DFT results

At the DFT (r2SCAN) level, SrIrAlO<sub>6</sub> (P-31c) shows a formation energy from the elements of -1.95 eV/atom.
According to mTASK, Nb<sub>6</sub>MoCu<sub>5</sub> (Immm) has an electronic density of states near the Fermi level (within about 0.4 eV) of 0.634 states/eV per atom.
At the DFT (LDA) level, FeGeAl (I4mm) shows a magnetic moment of 0.28 Bohr magnetons per atom.
According to DFT (LDA), Ge<sub>9</sub>C<sub>7</sub> (P3m1) has an electronic density of states near the Fermi level (within about 0.4 eV) of 0.242 states/eV per atom.
According to N12, defect chalcopyrite MnGa<sub>2</sub>Se<sub>4</sub> (+1% uniaxial strain along [001]) has a magnetic moment of 0.71 Bohr magnetons per atom.
At the DFT (r2SCAN) level, Ag<sub>2</sub>HgSiSeTe<sub>3</sub> (Cm) shows a softest optical mode frequency at q = 0 (negative if unstable) of 22.18 cm^-1.
According to hybrid DFT (HSE06), Li<sub>6</sub>UO<sub>6</sub> (R-3m) (+2% biaxial strain in the (0001) plane) (remark: doubtful) has a hole eff. mass (directional harmonic avg.) of 2.546 mₑ.
According to BLYP, Au2Si (Fm-3m) has a C44 of 17.26 GPa, a Poisson's ratio from the Hill-averaged bulk and shear moduli of 0.397, a speed of sound (longitudinal, polycrystalline) of 3.119 km/s, a speed of sound (shear waves, polycrystal) of 1.288 km/s and an elastic Debye temperature θ<sub>D</sub> of 159.5 K.
According to r2SCAN+D3(BJ), C7H5As (Pc) has an atomic volume of 12.3 Å^3/atom.
At the DFT (LDA) level, ordered MoS<sub>0.5</sub>Se<sub>1.5</sub> (Cm) (remark: doubtful: it includes the strain energy of another functional's geometry) shows an energy difference ΔE with respect to the P21/m ordered configuration of 3.672 meV atom⁻¹.
According to DFT-PBEsol, Sr<sub>3</sub>SnS (Pm-3m) has a formation energy from the elements of -1.12 eV/atom.
According to HSE06+D3, PdO<sub>2</sub>F<sub>2</sub> (P-1) (at 0.5 GPa) has an a-axis length of 4.794 Å, a lattice parameter b of 5.359 Å, a unit-cell parameter c of 5.624 Å, a crystal density of 4.654 g cm⁻³, a mean distance to the closest neighbouring atom of 1.692 Å and a d<sub>min</sub>(F–first shell) of 1.970 Å.
At the DFT (r2SCAN) level, In2GaP2As (Immm) shows a largest In–ligand distance in the first coordination shell of 2.811 Å.
According to HSE06+D3(BJ), MoSSe (Cm) has a calculated energy band gap of 1.41 eV. In experiments on MoSSe (P3m1), the band gap is 1.96 eV (film, 1 layer, 13 K, scanning tunnelling spectroscopy).
At the DFT-PBEsol level, Cd7BeS6Se2 (P3m1) (+1% biaxial strain in the (11-20) plane) shows a hole eff. mass (directional harmonic avg.) of 0.383 mₑ, a strain energy per atom of 1.181 meV atom⁻¹ and a half-trace of the in-plane stress tensor (compression negative) of 0.881 GPa.
According to DFT (r2SCAN), ordered Au<sub>3</sub>In<sub>0.5</sub>Al<sub>0.5</sub> (P4/mmm) has an atomic volume of 17.6 Å^3/atom.